Calculated properties

Crystal	Space group	Functional	Crystal density [g cm⁻³]	Average nearest-neighbour interatomic distance [angstrom]	Lattice parameter a [angstrom]	Lattice parameter b [angstrom]	Lattice parameter c [angstrom]	Average nearest-neighbor distance at the 15-coordinate Ti site [angstrom]	experiment
TiPtSi (titanium platinum silicide)	No. 62	GGA-PBE	10.01	2.485	6.374	3.815	7.398	2.964	a = 6.335, b = 3.801, c = 7.336 Å (powder XRD, on the paper's own axes)